DFT results

1. tetragonal RuNi4 (1 1 0) (No. 87), film 4.0 angstroms in thickness: DFT-r2SCAN surface energy 2.74 J/m²
2. orthorhombic ScZnSn (No. 62): DFT-r2SCAN formation energy -0.47 eV per atom
3. orthorhombic ordered Zr0.25Ti0.75TaGe (No. 38): PET-OMat-S (machine-learned potential) bulk modulus 143 GPa
4. trigonal CoCl3 (No. 162), two-dimensional (2D) nanosheet, 3-layer-thick film: r2SCAN+rVV10 electron affinity 5.45 eV
5. orthorhombic Sc2ZrNi4Si4 (No. 71), gallium atom occupying a silicon lattice site (6-fold site), 1 in every 16 substituted: DFT-HSE06 density of states within about 0.4 eV of the Fermi level 0.362 states/eV per atom
6. hexagonal HfCu2 (10-11) (No. 191), film 11.2 angstroms in thickness: HLE17 work function 4.48 eV
7. orthorhombic CuBiS2 (0 1 0) (No. 43), film 9.7 angstroms in thickness: DFT-r2SCAN (remark: doubtful: the cells may differ in a second way, such as a distortion that only some of them made, so their differences needn't come from the stated change) electron affinity 3.66 eV
8. cubic MoZn3 (No. 221), neutral carbon interstitial, in the zinc-rich limit, using a cell of 32 atoms: r2SCAN+SOC formation energy 1.61 eV
9. Y2RuNi (Fm-3m), (110) surface, 9.5 Å film: DFT-PBEsol (remark: doubtful) density of states within about 0.2 eV of the Fermi level 0.783 states/eV per atom
10. cinnabar HgTe: WC calculated widest gap near the Fermi level 0.810 eV, calculated gap between filled and empty levels 0.810 eV [expt.: HgTe (zincblende, F-43m): band gap = 0.0 eV (298 K, zero-gap, direct)]
11. cubic YPo (No. 225): HISS volume 31.3 Å³ per atom [expt.: volume = 30.53 Å³/atom (diffraction)]
12. LaIrIn2 (Cmcm), (010) surface, 10.2 Å film: DFT-HSE06 density of states within about 0.2 eV of the Fermi level 0.497 states/eV per atom